Crystal; Symmetry; System; Theory; Remark; Calculated min. direct gap [eV]; lab value
NaPbI3; #221; -; LDA (VWN); -; 1.116; -
cubic Rb2SnI6; -; +2.4% biaxial strain in the (001) plane; PW91; doubtful: the gap is so narrow that the bands may be crossed or inverted; 0.121; -
stannite-type Cu2CdSnSe4; -; +1% uniaxial strain along [110]; HSE06; -; 0.598; unstrained Cu2CdSnSe4 (stannite, I-42m): band gap = 0.9 eV (298 K)
Na5LiS6; #38; -0.75% biaxial strain in the (001) plane; HSE06@PBE; -; 2.729; -
ordered In0.5Ga0.5N; #26; +0.75% uniaxial strain along [010]; HSE06@PBE; -; 1.547; In0.5Ga0.5N (alloy, wurtzite, P63mc): band gap = 1.75 eV (film, 295 K, optical absorption)
Ca2ZrPbO6; #225; -; HSE06@PBE; -; 4.629; -
RbSrLaWO6; #216; -; r²SCAN; -; 2.658; -
ordered SnSe0.5Te0.5; #31; -; HSE06; -; 1.145; -
Cd2ZnSeTe2; #44; +1% biaxial strain in the (100) plane; HSE06@PBE; -; 1.173; -
Ti2Si3C5; #156; -; BLYP; -; 1.272; -
Mg4HfSiO8; C2/m; +2% uniaxial strain along [010]; SCAN; -; 4.095; -
ordered AlAs0.5Sb0.5; #115; -; GGA-PBEsol; -; 0.619; -
TiSiO4; P2; +1.6% uniaxial strain along [010], other dimensions held; HSE06; -; 5.738; -
ordered GaTe0.25Se0.25S0.5; #156; +1% biaxial strain in the (0001) plane; LDA; doubtful: the gap is so narrow that the bands may be crossed or inverted; 0.148; -
RuSbS; #14; +1.5% uniaxial strain along [010]; GGA-PBE; -; 1.067; -
ScAlN2; R3m; -; GGA-PBEsol; -; 3.063; -
HfSiC2; #186; at 10 GPa; HSE06@PBE; -; 1.727; -
Ge; #96; -; r²SCAN; -; 0.730; -
matlockite-type BaFCl; -; -; HSE06@PBE; -; 6.869; -
Ba4PdO6; #167; +0.8% biaxial strain in the (10-10) plane; HSE06@PBE; -; 2.891; -
PbZnSe2; #156; -; HSE06@PBE; -; 1.839; -
Pb3Sc2O5F2; #139; -; HSE06; -; 3.492; -
GaAlO3; #155; -; LDA; -; 4.167; GaAlO3 (alloy, R-3c): band gap = 6.45 eV (film, XPS energy-loss onset)
rutile HfO2; -; +1% biaxial strain in the (001) plane; LDA; -; 3.645; unstrained HfO2 (monoclinic, P21/c): smallest direct gap = 5.61 eV (powder, 300 K, diffuse reflectance)